Simulation summary

Al5InWO12 [P1] (+0.5% equibiaxial strain in (001)) was studied in DFT (PBEsol), where its direction-averaged hole mass m_h (harmonic mean) equals 3.097 m_0.
SrHg2As2 [I4/mmm] (on the lattice of BaHg2As2) was studied in DFT (LDA), where its near-Fermi-level density of states (DOS, window half-width ≈ 0.2 eV) equals 0.468 states/eV per atom.
Within DFT (LDA), MoCo2 [Fd-3m] (+0.75% axial strain in the [001] direction) is found to have a near-Fermi-level density of states (DOS, window half-width ≈ 0.2 eV) of 1.812 states/eV per atom and a max. atomic spin moment m_s of 0.000 μ_B.
Within optB88-vdW, TaMo3S5Se3 [Pm] (+0.75% axial strain in the [001] direction) is found to have a near-Fermi-level density of states (DOS, window half-width ≈ 0.4 eV) of 0.228 states/eV per atom, a total energy per atom referenced to zero strain of 0.152 meV/atom and a uniaxial stress σ (positive in tension) of 0.347 GPa.
SiC7 [P-43m] (+2.4% equibiaxial strain in (001)) was studied in DFT (PBE), where its total energy per atom referenced to zero strain equals 18.83 meV/atom and its half-trace of the in-plane stress tensor (compression negative) equals 17.54 GPa.
Within MACE-MPA-0 (machine-learned potential), Na2Mn2AsSb [P4mm] (remark: not the ground state; doubtful: it relaxed to a cell whose proportions differ from the given one's by over 8%) is found to have a formation energy of -0.23 eV/atom.
CaLa2Ti [P-3m1] was studied in DFT (PBE), where its near-Fermi-level density of states (DOS, window half-width ≈ 0.2 eV) equals 1.508 states/eV per atom and its average Fermi velocity equals 2.270 10⁵ m/s.
β-Y2Si2O7 [C2/m] (-0.5% axial strain in the [001] direction) was studied in MACE-MPA-0 (machine-learned potential), where its volume equals 13.4 Å^3/atom. In the lab, unstrained Y2Si2O7 (C2/m) shows a volume of 12.92 Å³/atom (280 K, diffraction).
Pb2ZrTiO6 [Pmm2] (-0.5% equibiaxial strain in (100)) was studied in DFT (PBEsol), where its volume equals 13.5 Å^3/atom.
cubic SrF2 [Fm-3m] was studied in DFT (PBEsol), where its average electron effective mass equals 0.51 m_0.
RbAgS [I4/mmm] was studied in SevenNet-0+D3(BJ) (machine-learned potential), where its elastic stiffness c44 equals 2.58 GPa, its Poisson's ratio (Hill) equals 0.275, its longitudinal acoustic velocity (polycrystalline average) equals 2.323 km s⁻¹, its polycrystalline transverse sound velocity equals 1.294 km s⁻¹ and its Θ_D (elastic) equals 130.8 K.
In2PI [P3m1] (+1.6% equibiaxial strain in (0001)) was studied in PBEsol+D3(BJ), where its near-Fermi-level density of states (DOS, window half-width ≈ 0.4 eV) equals 0.222 states/eV per atom.
LiLaMo2O8 [I-4] was studied in DFT (PBEsol) (remark: doubtful), where its direction-averaged hole mass m_h (harmonic mean) equals 2.139 m_0.
CrReS6 [P4/m] was studied in MACE-MPA-0 (machine-learned potential), where its lowest zone-centre optic mode frequency (negative when imaginary) equals -59.68 cm-1.
rock-salt NbC was studied in DFT (PBEsol), where its bulk modulus B equals 321 GPa. Experiment gives it a bulk modulus of 281 GPa (powder, synchrotron X-ray diffraction in a diamond anvil cell to 38 GPa).
Within SevenNet-0 (machine-learned potential), LaNiCdSi [Cmmm] is found to have a formation energy of -0.51 eV/atom.